Formula	Symmetry	Case	Functional	Calculated minimum direct energy gap [eV]	experimental value
Cu1 Rb5 Se3	P-62m, #189	biaxially strained by +3% in the (11-20) plane	r²SCAN	0.594	-
Hf2 Li1 O6 Sb1	I-42m, #121	at p = 2 GPa	PBE	1.787	-
ferroelectric orthorhombic HfO2	-	-	PBEsol	4.558	HfO2 (monoclinic, P21/c): smallest direct gap 5.61 eV (powder, 300 K, diffuse reflectance)
Al1 As1 I1 Na1	Fmmm, #69	biaxially strained by -1% in the (010) plane	PBE	1.395	-